Computed values

[r2SCAN+rVV10] In2Sn5Bi2 intermetallic (C2/m), (60-1) facet: surface energy σ = 0.48 J m⁻²
[r2SCAN meta-GGA] nickel tin germanide (Ni4SnGe3) (P21/m): bulk modulus B_0 = 136 GPa
[OFR2] hafnium zirconium nitride (HfZr5N5) (C2/m): mean atomic volume = 13.0 Å^3/atom
[r2SCAN meta-GGA] DyAg7Al5 intermetallic (Imm2): bulk modulus B_0 = 101 GPa
[r2SCAN meta-GGA] Tb2Ni12Ge7 (P-6): density ρ = 8.97 g/cm^3, decomposition energy (negative if stable) = 10 meV/atom, total density of states (TDOS) at E_F = 0.45 per eV per atom
[r2SCAN+rVV10] actinium telluride (AcTe) (Fm-3m): magnetic moment per atom = 0.00 μ_B/atom
[a Pourbaix diagram (r2SCAN+U, with tabulated energies of ions and oxides)] monoclinic NiWO4, pH: 7: Gibbs free energy relative to the stable Pourbaix phases at 1.23 V and pH 7 = 0.03 eV per atom, mole fraction of constituent elements other than O and H leached or evolved as gas at 1.23 V, pH 7 = 100 %, volume ratio of oxygen-containing solid products to the parent phase at pH 7 and 1.23 V = 0.0
[r2SCAN meta-GGA] Ga4SnSb2Te (I-4): mean atomic volume = 29.4 Å^3/atom
[a hydrogen-like model (on r2SCAN's band mass)] scandium indium oxide (Sc2In4O9) (P-3c1), Ga in an interstitial position (remark: a hydrogen-like estimate): donor depth below E_c = 0.02 eV
[r2SCAN meta-GGA] SrNi2Al9 intermetallic (P6/mmm), (20-21) facet, no spin: surface energy σ = 1.00 J m⁻²
[r2SCAN with independent particles and HSE06's gap, where absorption reaches 1 per μm] Gd2HgS4 (Fd-3m), gap: HSE06, wavelength: 589, thickness: 500: E(α = 1 μm⁻¹) = 1.22 eV
[HSE06 hybrid DFT] Ag2CdSnTe4 (I-4): mean atomic volume = 34.2 Å^3/atom
[r2SCAN meta-GGA] Eu (Cmme): ΔH_f = 0.00 eV per atom
[r2SCAN meta-GGA] barium bismuth indium sulfide (Ba2BiInS5) (Cmc21): density ρ = 5.04 g/cm^3, decomposition energy (negative if stable) = -17 meV/atom, cohesive energy per atom = 4.11 eV per atom [lab value: density 5.118 g/cm³ (single crystal, 293 K, X-ray density, single-crystal X-ray diffraction)]
[r2SCAN meta-GGA] chromium nickel antimonide (CrNi3Sb4) (P-3m1): ΔH_f = -0.21 eV per atom
[r2SCAN meta-GGA] yttrium manganese oxide (YMn7O12) (Im-3), (211) facet: surface energy σ = 1.22 J m⁻²